Computed values

Calculations on Mg8Hg6AlRuTe16 (Cm) with r²SCAN+rVV10 yield a largest atomic magnetic moment of 1.87 μB, a net magnetization of 0.00 T and an energy change from FM to the most stable non-FM ordering of -21 meV per magnetic atom.
Calculations on CdInF3 (Pnma) with r²SCAN+rVV10 yield a bulk modulus of 42 GPa.
Calculations on the (100) surface of Zn9O8(OH)F (Pm) with r²SCAN+rVV10 yield an electron affinity χ from a semilocal functional of 6.70 eV and an E_vac − E_VBM (semilocal DFT) of 8.03 eV.
With HSE06, we obtain for silver arsenate (P-43n) an average volume per atom of 14.8 Å3/atom. In the lab, it shows a volume of 14.31 Å³/atom (diffraction).